Simulation summary

crystal; symmetry; case; functional; remark; result; observed
SnGe7Si4; P3m1; (0001)-plane biaxial strain: +3%, cell clamped out of plane; GGA-PBEsol; -; "E(ε) − E(0) 20.96 meV per atom; ⟨σ∥⟩ (tension positive) 4.717 GPa"; -
Y4Bi3Sb; Pm-3m; +4.5% shear strain between [110] and [001]; GGA-PBE; doubtful; E(ε) − E(0) 2.558 meV per atom; -
ordered Sn0.5Ge0.5Se0.5Te0.5; R3m; -; rVV10; -; formation energy -0.29 eV per atom; -
cubic perovskite STO; -; (001) biaxial strain, ε = +0.8%; PBE+U; -; mean atomic volume 12.6 Å³/atom; unstrained SrTiO3 (Pm-3m): volume 11.85 Å³/atom (diffraction)
CoCu2Ga intermetallic; P4mm; -; GGA-PBEsol; -; net magnetization 0.06 μ_B/atom; -
SnHgSeTe; Pm; (100) biaxial strain, ε = -1.6%; vdW-DF; doubtful: the k-mesh, or the interpolation on it, may be too coarse; density of states N(E) averaged over approximately EF ± 0.2 eV 0.337 states/eV per atom; -
MgGeO2; P4mm; -; PBE+D3(BJ); -; average electron effective mass 0.76 mₑ; -
PbSi9 (lead silicide); R3m; -; PET-MAD-S 1.6 (machine-learned potential); -; mean atomic volume 21.9 Å³/atom; -